Crystal & Symmetry & System & experimental value & Theory & Result \\
\hline
monoclinic Tl5O2I & P21/m & - & - & r²SCAN+rVV10 & volume 27.2 Å³/atom \\
cubic K2MoO4 & Fd-3m & - & K2MoO4 (monoclinic, C2/m): density 3.105 g/cm³ (X-ray powder diffraction) & r²SCAN & density 3.24 g/cm³; cohesive energy 4.91 eV/atom \\
Ba3Y2WO9 & P-3m1 & - & - & r²SCAN & shear modulus 73 GPa; Young's modulus 185 GPa \\
hexagonal CsZn4SbO7 & P63mc & - & - & r²SCAN+rVV10 & density 6.33 g/cm³; cohesive energy 4.06 eV/atom \\
Mn7O6F2 & Imm2 & - & - & r²SCAN+U & energy of formation -2.08 eV/atom \\
orthorhombic Sc2Rh3Ir3B & Fmm2 & spin-paired calculation & - & r²SCAN & shear modulus 120 GPa; Young's modulus 308 GPa \\
CsAuSe3 & C2/c & gap: HSE06, wavelength: 589, thickness: 500 & - & r²SCAN+rVV10 with independent particles and HSE06's gap & electronic permittivity by independent particles 6.89 \\
alpha-Cr2O3 & - & - & formation enthalpy -1128.4 kJ/mol (hexagonal, 298 K) & HSE06 & energy of formation -2.35 eV/atom \\
rhombohedral Li7LaGe2 & R-3m & - & - & r²SCAN+rVV10 & net moment 0.00 μB/atom \\
tetragonal Sr4IrO7 & P-421m & - & - & r²SCAN & energy of formation -1.96 eV/atom \\
KH3PO4F & P1 & - & KH3PO4F (P21/c): volume 11.34 Å³/atom (150 K, diffraction) & r²SCAN+rVV10 & volume 11.9 Å³/atom \\
orthorhombic ScCuZn & Amm2 & - & - & r²SCAN & energy of formation -0.33 eV/atom \\